Formula & Space group & Case & Method & Result & lab value \\
\hline
Ni2PdCuSn4 & #164 & - & DFT (PBEsol) & elastic constant C33 177.4 GPa; elastic constant C44 74.76 GPa; Poisson's ratio (Hill average) 0.326; longitudinal speed of sound in a polycrystal 4.507 km/s; transverse speed of sound in a polycrystal 2.291 km/s; elastic Debye temperature 292.6 K & - \\
GaB3NPAs2 & Cm & - & HSE06 hybrid DFT & onset of strong absorption (10 per μm) 3.285 eV; reflectance at 589 nm 28.16 %; refractive index at 589 nm 3.259; extinction coefficient at 589 nm 0.096; refractive index at 193 nm 3.049; extinction coefficient at 193 nm 2.912 & - \\
Zr2GeAsTe2 & #115 & - & r2SCAN+D3(BJ) & volume 21.7 Å³ per atom & - \\
WMn2Ge & #123 & (001)-plane biaxial strain: +1.5% & HSE06 hybrid DFT & density of states within about 0.2 eV of the Fermi level 0.147 states/eV per atom & - \\
Ti2NbSn & #63 & - & r2SCAN meta-GGA & volume 18.0 Å³ per atom & - \\
ScAgCr2O8 & #119 & at 8 GPa & HSE06 hybrid DFT & theoretical smallest direct gap 1.596 eV; hole mass (harmonic mean over directions) 1.917 m_e & - \\
Sc4PSeS2 & #74 & Imma-ordered, unlike-pair fraction 62% & PET-OMat-S (machine-learned potential) & volume 18.8 Å³ per atom & - \\
EuCu & P63/mmc & - & SevenNet-l3i5 (machine-learned potential) & lowest optical phonon at the zone centre (negative if imaginary) 13.26 cm⁻¹ & - \\
Ta3W3Ru2 & Immm & - & DFT (PBEsol) & volume 15.8 Å³ per atom & - \\
Na2MnF6 & P-31m & spins ferromagnetic & GW (G₀W₀@r2SCAN) & theoretical band gap 7.12 eV & - \\
Ba2ZnWO6 & Fm-3m & - & PET-OMAD-S (machine-learned potential) & shear modulus (Hill average) 58.34 GPa; Young's modulus (Hill average) 153.0 GPa; elastic constant C11 184.2 GPa; elastic constant C12 110.6 GPa; elastic constant C44 79.42 GPa; Poisson's ratio (Hill average) 0.311 & - \\
C14H16Cl2N2O6 & #2 & (100)-plane biaxial strain: -2.4% & r2SCAN+D4 & volume 9.2 Å³ per atom & unstrained C14H16Cl2N2O6 (P-1): volume = 9.91 Å³/atom (180 K, diffraction) \\